Calculated properties

Formula & Symmetry & Case & Method & Mean atomic volume [Å3/atom] & experiment \\
\hline
BaZnOSe & P6$_{3}$mc, hexagonal & - & SCAN+rVV10 & 22.6 & - \\
LiAgS & Cmme & - & r2SCAN+D3(BJ)-ATM & 18.6 & - \\
Ge$_{4}$S$_{2}$SeTe & I$\bar{4}$m2, tetragonal & under 1.5 GPa pressure & PBEsol & 21.0 & - \\
CrSi$_{2}$ & Fddd, orthorhombic & (001)-plane biaxial strain: +1% & r2SCAN & 11.7 & unstrained CrSi2 (P6422): volume 12.02 Å³/atom (diffraction) \\
Mg$_{2}$SeS & P$\bar{4}$m2, tetragonal & 1:1 superlattice & PBEsol & 24.3 & - \\
CuTi$_{2}$P$_{3}$ & P$\bar{4}$m2, tetragonal & - & PET-OMAD-S (machine-learned potential) & 13.9 & - \\
elpasolite K$_{2}$LiAlH$_{6}$ & - & under 3 GPa pressure & LDA & 10.1 & - \\
TiCoGe & P$\bar{6}$2m, hexagonal & [11$\bar{2}$0] axis strained uniaxially by -2.4% & PBEsol & 13.1 & - \\
GaAl$_{2}$BSb$_{4}$ & R3m, rhombohedral & - & HSE06 & 26.4 & - \\
MgAu$_{2}$ZnGa & P3m1, trigonal & - & PBEsol & 18.0 & - \\
PbSn$_{3}$Te$_{4}$ & Cmmm, orthorhombic & - & MACE-MPA-0 (machine-learned potential) & 33.4 & - \\
GaBrI2 & P-1 & - & SevenNet-0+D3(BJ) (machine-learned potential) & 37.6 & - \\
CsYS2 & P63/mmc & - & PET-OMat-S (machine-learned potential) & 29.3 & - \\
NaBiTe$_{2}$ & R$\bar{3}$m, rhombohedral & - & PBEsol & 32.1 & - \\
Ge$_{3}$Si$_{2}$C & P3m1, trigonal & (10$\bar{1}$0)-plane biaxial strain: -1% & HSE06 & 17.9 & - \\
PdNiGe & P4/nmm & +0.5% uniaxial strain along [110] & HSE06 & 13.4 & - \\
ReIr$_{3}$ & P6$_{3}$/mmc, hexagonal & - & r2SCAN & 14.2 & - \\
TaTi$_{3}$Mo$_{4}$ & Pmm2, orthorhombic & - & PBEsol & 16.0 & - \\
BaPd & R-3m & - & PBEsol & 36.5 & - \\
ScIr$_{2}$In & Fm$\bar{3}$m, cubic & - & PBEsol & 16.2 & - \\
TaMo$_{8}$ & I4/mmm, tetragonal & - & HSE06 & 15.7 & - \\
CrB-type YGe & Cmcm & +0.8% biaxial strain in the (001) plane & HSE06 & 22.9 & - \\
PtSi$_{2}$ & Fm$\bar{3}$m, cubic & - & OFR2 & 15.9 & - \\
Cd$_{2}$SrWO$_{6}$ & C2/m, monoclinic & - & SCAN+rVV10 & 13.7 & - \\
NiSi$_{2}$ & Fm$\bar{3}$m, cubic & (111)-plane biaxial strain: +3.6% & r2SCAN+rVV10 & 13.6 & unstrained NiSi2 (Fm-3m): volume 13.17 Å³/atom (diffraction) \\
BaSrLa4Ca2O10 & I422 & - & SevenNet-l3i5+D3(BJ) (machine-learned potential) & 16.3 & - \\
NaTlS$_{2}$ & P$\bar{6}$m2, hexagonal & - & PET-OMAD-S (machine-learned potential) & 25.8 & - \\
sphalerite ZnTe & - & - & AFQMC & 28.2 & volume 28.22 Å³/atom (diffraction) \\
V$_{6}$Mn$_{4}$CoPd & I4/mmm, tetragonal & - & PBEsol & 11.9 & - \\
SrCaS$_{2}$O$_{8}$ & P$\bar{3}$m1, trigonal & - & r2SCAN+rVV10 & 14.6 & - \\
PbTiO$_{3}$ & Imma, orthorhombic & - & MACE-MPA-0 (machine-learned potential) & 13.7 & PbTiO3 (P4mm): volume 12.68 Å³/atom (298 K, diffraction) \\
SnGe$_{3}$ & P$\bar{4}$m2, tetragonal & - & PBEsol & 25.6 & - \\